Crystal & Symmetry & System & Functional & Remark & Result & expt. \\
\hline
ilmenite-type ZnSnO3 & R-3 & - & DFT (PBEsol) & - & Voigt–Reuss–Hill shear modulus 44.45 GPa; E$_{VRH}$ 122.2 GPa; elastic stiffness constant C$_{11}$ 293.6 GPa; elastic stiffness constant C$_{12}$ 150.1 GPa; elastic stiffness constant C$_{13}$ 99.03 GPa & - \\
ordered Sn$_{0.5}$Ge$_{0.5}$S & R3m & - & PET-OMAD-S (machine-learned potential) & - & Voigt–Reuss–Hill shear modulus 20.73 GPa; E$_{VRH}$ 54.59 GPa; elastic stiffness constant C$_{11}$ 97.60 GPa; elastic stiffness constant C$_{12}$ 30.09 GPa; elastic stiffness constant C$_{13}$ 34.50 GPa; elastic stiffness constant C$_{33}$ 62.31 GPa & - \\
TiN & Fm-3m & on the lattice of ZrN & PET-MAD-S 1.6 (machine-learned potential) & - & Voigt–Reuss–Hill shear modulus 78.15 GPa; E$_{VRH}$ 181.5 GPa; elastic stiffness constant C$_{11}$ 144.3 GPa; elastic stiffness constant C$_{12}$ 61.92 GPa; elastic stiffness constant C$_{44}$ 119.8 GPa; Poisson's ratio from the Hill-averaged bulk and shear moduli 0.162 & unstrained TiN (NaCl type, Fm-3m): Young's modulus = 390 GPa; unstrained TiN (cubic, Fm-3m): shear modulus = 192 GPa, Poisson's ratio = 0.19 \\
Y2ScGaN4 & R-3m & - & PET-OMAD-S (machine-learned potential) & - & Voigt–Reuss–Hill shear modulus 71.71 GPa; E$_{VRH}$ 189.9 GPa; elastic stiffness constant C$_{11}$ 312.3 GPa; elastic stiffness constant C$_{12}$ 136.5 GPa; elastic stiffness constant C$_{13}$ 94.75 GPa; elastic stiffness constant C$_{33}$ 345.2 GPa & - \\
Ga$_{4}$Al$_{4}$P$_{7}$Sb & Pm & - & GFN1-xTB (tight binding) & - & Voigt–Reuss–Hill shear modulus 36.04 GPa; E$_{VRH}$ 91.92 GPa & - \\
SrCdHf$_{2}$O$_{6}$ (strontium cadmium hafnium oxide) & Fm$\bar{3}$m & - & SevenNet-l3i5 (machine-learned potential) & - & Voigt–Reuss–Hill shear modulus 82.12 GPa; E$_{VRH}$ 211.6 GPa; elastic stiffness constant C$_{11}$ 333.8 GPa; elastic stiffness constant C$_{12}$ 82.81 GPa; elastic stiffness constant C$_{44}$ 61.42 GPa; Poisson's ratio from the Hill-averaged bulk and shear moduli 0.288 & - \\
VPtNi intermetallic & Pmmm & - & MACE-MPA-0 (machine-learned potential) & - & Voigt–Reuss–Hill shear modulus 99.00 GPa; E$_{VRH}$ 260.5 GPa & - \\
CoAgAl intermetallic & P3m1 & - & PET-OMat-S (machine-learned potential) & - & Voigt–Reuss–Hill shear modulus 40.33 GPa; E$_{VRH}$ 107.9 GPa; elastic stiffness constant C$_{11}$ 175.7 GPa; elastic stiffness constant C$_{12}$ 90.29 GPa; elastic stiffness constant C$_{13}$ 65.97 GPa; elastic stiffness constant C$_{33}$ 198.0 GPa & - \\
Ba2ScVN4 & P4mm & - & PET-OMAD-S (machine-learned potential) & - & Voigt–Reuss–Hill shear modulus 40.89 GPa; E$_{VRH}$ 108.3 GPa; elastic stiffness constant C$_{11}$ 162.4 GPa; elastic stiffness constant C$_{12}$ 131.8 GPa; elastic stiffness constant C$_{13}$ 63.20 GPa; elastic stiffness constant C$_{33}$ 122.7 GPa & - \\
VNbSi2 & Pmmm & - & MACE-MPA-0 (machine-learned potential) & - & Voigt–Reuss–Hill shear modulus 70.60 GPa; E$_{VRH}$ 187.5 GPa; Poisson's ratio from the Hill-averaged bulk and shear moduli 0.328; polycrystalline longitudinal elastic wave velocity v$_{l}$ 6.944 km s⁻¹; polycrystalline transverse sound velocity 3.514 km s⁻¹; θ$_{D}$ from elastic constants 480.7 K & - \\
Ca$_{2}$H$_{3}$NO$_{6}$ & P$\bar{6}$2m & - & r2SCAN meta-GGA & doubtful: the cell is unstable against strain in DFT & Voigt–Reuss–Hill shear modulus 17.29 GPa; E$_{VRH}$ 48.03 GPa; elastic stiffness constant C$_{11}$ 118.6 GPa; elastic stiffness constant C$_{12}$ 63.49 GPa; elastic stiffness constant C$_{13}$ 36.71 GPa; elastic stiffness constant C$_{33}$ 137.5 GPa & - \\
1T-SnSe2 & P-3m1 & - & PBE+D3(BJ) & - & Voigt–Reuss–Hill shear modulus 20.02 GPa; E$_{VRH}$ 50.42 GPa; elastic stiffness constant C$_{11}$ 104.0 GPa; elastic stiffness constant C$_{12}$ 28.51 GPa; elastic stiffness constant C$_{13}$ 18.07 GPa & - \\
TiCoAl$_{2}$ intermetallic & R3m & - & EAM (force field) & doubtful: it relaxed to a cell whose proportions differ from the given one's by over 8% & Voigt–Reuss–Hill shear modulus 38.13 GPa; E$_{VRH}$ 100.3 GPa; elastic stiffness constant C$_{11}$ 159.8 GPa; elastic stiffness constant C$_{12}$ 73.02 GPa; elastic stiffness constant C$_{13}$ 53.00 GPa; elastic stiffness constant C$_{33}$ 144.1 GPa & - \\
ScHf$_{4}$AlN$_{2}$ (scandium hafnium aluminum nitride) & P$\bar{6}$m2 & - & MACE-MPA-0 (machine-learned potential) & - & Voigt–Reuss–Hill shear modulus 78.58 GPa; E$_{VRH}$ 196.1 GPa; elastic stiffness constant C$_{11}$ 250.9 GPa; elastic stiffness constant C$_{12}$ 71.60 GPa; elastic stiffness constant C$_{13}$ 72.70 GPa; elastic stiffness constant C$_{33}$ 232.3 GPa & - \\
Pd$_{4}$Ni$_{2}$Ge$_{3}$ (palladium nickel germanide) & Amm2 & - & PET-OMat-S (machine-learned potential) & - & Voigt–Reuss–Hill shear modulus 36.58 GPa; E$_{VRH}$ 101.7 GPa & - \\
cubic perovskite ScLaO3 & Pm-3m & on the lattice of ScInO3 & r2SCAN meta-GGA & - & Voigt–Reuss–Hill shear modulus 104.0 GPa; E$_{VRH}$ 264.0 GPa; elastic stiffness constant C$_{11}$ 388.8 GPa; elastic stiffness constant C$_{12}$ 92.60 GPa; elastic stiffness constant C$_{44}$ 81.75 GPa & - \\
Sc$_{3}$GaC (scandium gallium carbide) & Pm$\bar{3}$m & - & DFT (PBE) & - & Voigt–Reuss–Hill shear modulus 86.52 GPa; E$_{VRH}$ 202.3 GPa; elastic stiffness constant C$_{11}$ 233.0 GPa; elastic stiffness constant C$_{12}$ 36.43 GPa; elastic stiffness constant C$_{44}$ 79.45 GPa; Poisson's ratio from the Hill-averaged bulk and shear moduli 0.169 & - \\
α-ZrNI & Pmmn & - & PBE+D3(BJ) & - & Voigt–Reuss–Hill shear modulus 27.41 GPa; E$_{VRH}$ 66.98 GPa; Poisson's ratio from the Hill-averaged bulk and shear moduli 0.222 & - \\
In6Ga2Te3Se5 & Pm & - & MACE-MPA-0+D3(BJ) (machine-learned potential) & - & Voigt–Reuss–Hill shear modulus 13.15 GPa; E$_{VRH}$ 33.68 GPa; Poisson's ratio from the Hill-averaged bulk and shear moduli 0.280 & - \\
HfSiC$_{2}$ & P6$_{3}$mc & - & PET-MAD-S 1.6 (machine-learned potential) & - & Voigt–Reuss–Hill shear modulus 76.79 GPa; E$_{VRH}$ 198.7 GPa; elastic stiffness constant C$_{11}$ 280.0 GPa; elastic stiffness constant C$_{12}$ 93.42 GPa; elastic stiffness constant C$_{13}$ 103.9 GPa; elastic stiffness constant C$_{33}$ 285.4 GPa & - \\
zinc blende ZnSe & - & - & DFT-LDA & - & Voigt–Reuss–Hill shear modulus 31.26 GPa; E$_{VRH}$ 81.85 GPa; elastic stiffness constant C$_{11}$ 97.43 GPa; elastic stiffness constant C$_{12}$ 58.48 GPa; elastic stiffness constant C$_{44}$ 42.93 GPa & shear modulus = 29.1 GPa, Young's modulus = 69 GPa, C11 = 85.9 GPa (zinc blende), C12 = 51.5 GPa (cubic), C44 = 44.1 GPa (cubic ZnS structure) \\
rutile HfO$_{2}$ & - & - & SevenNet-0 (machine-learned potential) & - & Voigt–Reuss–Hill shear modulus 93.70 GPa; E$_{VRH}$ 242.2 GPa; elastic stiffness constant C$_{11}$ 245.7 GPa; elastic stiffness constant C$_{12}$ 164.2 GPa; elastic stiffness constant C$_{13}$ 137.5 GPa; elastic stiffness constant C$_{33}$ 408.3 GPa & HfO2 (P21/c): shear modulus = 109.2 GPa (powder, sonic resonance at room temperature); HfO2 (monoclinic, P21/c): Young's modulus = 240 GPa (298 K) \\
Ta2NbRu3 & P4/mmm & - & MACE-MPA-0 (machine-learned potential) & - & Voigt–Reuss–Hill shear modulus 56.93 GPa; E$_{VRH}$ 156.4 GPa; elastic stiffness constant C$_{11}$ 295.0 GPa; elastic stiffness constant C$_{12}$ 129.4 GPa; elastic stiffness constant C$_{13}$ 169.2 GPa; elastic stiffness constant C$_{33}$ 340.7 GPa & - \\
SrMg intermetallic & Pm$\bar{3}$m & lattice fixed to that of SrHg & SevenNet-l3i5 (machine-learned potential) & - & Voigt–Reuss–Hill shear modulus 10.49 GPa; E$_{VRH}$ 28.33 GPa; elastic stiffness constant C$_{11}$ 37.94 GPa; elastic stiffness constant C$_{12}$ 28.38 GPa; elastic stiffness constant C$_{44}$ 17.63 GPa; Poisson's ratio from the Hill-averaged bulk and shear moduli 0.350 & - \\